{"formula": "RbPSe6", "sg": "Pca21, #29", "xc": "HSE06", "formation energy from the elements [eV/atom]": -0.39}
{"formula": "Ca3Al2Si3O12", "sg": "Ia-3d", "lab value": "volume 10.39 Å³/atom (diffraction)", "xc": "revPBE+D3", "V/N [Å^3/atom]": 10.4}
{"formula": "ErBiW2O9", "sg": "Pnma, #62", "xc": "rev-vdW-DF2", "formation energy from the elements [eV/atom]": -2.47}
{"formula": "thortveitite-type Mn2P2O7", "xc": "RPBE", "spin moment of manganese [μB]": 4.20}
{"formula": "C", "sg": "Fd-3m", "lab value": "zone-centre LO phonon 1332 cm⁻¹ (diamond)", "xc": "r2SCANh", "maximum phonon frequency at Γ with the non-analytical term correction [cm^-1]": 1351}
{"formula": "BaHgS2", "sg": "Pmc21, #26", "lab value": "a = 4.217, b = 14.409, c = 7.335 Å (296 K, diffraction, on the paper's own axes)", "xc": "vdW-DF-cx", "unit-cell parameter a [Å]": 4.198, "length of lattice vector b [Å]": 14.271, "unit-cell edge length c [Å]": 7.284}
{"formula": "β-NaFeO2-type ZnGeN2", "lab value": "volume 11.40 Å³/atom (diffraction)", "xc": "MS2", "V/N [Å^3/atom]": 11.3}
{"formula": "KNbO3", "sg": "Pm-3m, #221", "lab value": "KNbO3 (orthorhombic, Amm2): bulk modulus 143 GPa (300 K, isothermal, Murnaghan fit to 12 GPa, high-pressure X-ray diffraction)", "xc": "optB88-vdW", "compression modulus [GPa]": 183}
{"formula": "K2Au2SnS4", "sg": "P-1, #2", "xc": "vdW-DF3-opt2", "unit-cell parameter a [Å]": 7.202, "length of lattice vector b [Å]": 8.149, "unit-cell edge length c [Å]": 9.127, "α [°]": 72.15, "angle β between lattice vectors a and c [°]": 82.97, "angle between the a and b axes [°]": 69.32}
{"formula": "SmCrO3", "sg": "Pnma", "lab value": "SmCrO3 (Pm-3m): volume 11.50 Å³/atom (diffraction)", "xc": "r²SCAN", "V/N [Å^3/atom]": 11.3}
{"formula": "tetragonal BaC2", "sg": "I4/mmm, #139", "lab value": "formation enthalpy -74.9 kJ/mol, or -0.259 eV/atom (298.15 K)", "xc": "r2SCAN0", "formation energy from the elements [eV/atom]": -0.11}
{"formula": "chalcopyrite ZnGeP2", "sg": "I-42d", "case": "on the r2SCAN structure", "lab value": "band gap 2.2 eV (chalcopyrite, 298 K)", "xc": "LC-ωPBE", "calculated band gap [eV]": 6.19}